Calculated properties

LiKO (I4/mmm) was studied in r²SCAN+rVV10, where its mean electron mass equals 0.52 m_e. Ru₂YSrGe₂ (P4mm) was studied in LAK, where its energy of formation equals -0.59 eV/atom. ScAuCo4 (F-43m) was studied in HSE06, where its volume equals 14.2 Å³/atom. Within MACE-MPA-0 (machine-learned potential), PdPt4Ag4 (I4/mmm) is found to have a bulk modulus of 144 GPa. Within HSE06, GaZnY (P6₃mc) (P = 8 GPa) is found to have a volume of 18.5 Å³/atom. ordered Mo₀.₂₅W₀.₇₅Te₂ (P6̄m2) was studied in r²SCAN+rVV10, where its lattice constant a equals 7.073 Å, its lattice constant c equals 7.837 Å, its density equals 8.159 g/cm³ and its mean distance to the nearest neighbour equals 2.721 Å. Within TASK, 1T-stannic selenide (P3̄m1) ((0001)-plane biaxial strain: -1.5%) is found to have a theoretical smallest direct gap of 1.892 eV. In experiments on unstrained SnSe2 (P-3m1), the smallest direct gap is 1.62 eV (optical measurement). LaAgZn2Al (Imm2) was studied in r2SCAN, where its volume equals 20.5 Å³/atom. famatinite Cu₃SbS₄ was studied in SCAN+rVV10 (remark: doubtful: it includes the strain energy of another functional's geometry), where its energy of formation equals -0.33 eV/atom. Measurements on it find a formation enthalpy of -248 kJ/mol, or -0.321 eV/atom (powder, 298 K, EMF). GaAuSe₂ (P1) (at the lattice parameters of AuGaTe₂) was studied in rVV10 (remark: without LO-TO splitting), where its top optical phonon equals 250 cm-1. SnHg₄Ge₃S₄ (P3m1) was studied in AM05, where its density of states within about 0.4 eV of the Fermi level equals 0.152 states/eV per atom. Within mTASK, zirconium orthogermanate (Cmmm) is found to have a hole mass (harmonic mean over directions) of 1.716 m_e.